Task: estimate the r2SCAN+D4 result for (H2SO4)2(N3S4)(HSO4) (P1).
Answer: volume per atom 14.7 A^3/atom

Q: What does DFT-HSE06 give for Al1 F4 Li1 (#216)?
A: The volume per atom is 22.6 A^3/atom.

Q: What does r2SCAN+rVV10 give for F6 Hg2 Sc1 Tl1 (#47)?
A: The volume per atom is 17.1 A^3/atom.

Task: estimate the r2SCAN+rVV10 result for Cl6 Cu1 Fe1 K2 (#12).
Answer: volume per atom 23.6 A^3/atom

Q: What does DFT-r2SCAN give for GdVO3 (Pnma)?
A: The volume per atom is 11.5 A^3/atom.

Task: estimate the DFT-HSE06 result for Ba4 O12 Po3 Ti1 (#146).
Answer: volume per atom 16.2 A^3/atom

Q: What does DFT-r2SCAN give for B1 K3 S3 (#160)?
A: The volume per atom is 29.8 A^3/atom.
Experimentally, B1 K3 S3 (P21/c) has a volume of 25.76 Å³/atom (diffraction).

Task: estimate the DFT-r2SCAN result for Na5 O44 W14 (#2).
Answer: volume per atom 13.5 A^3/atom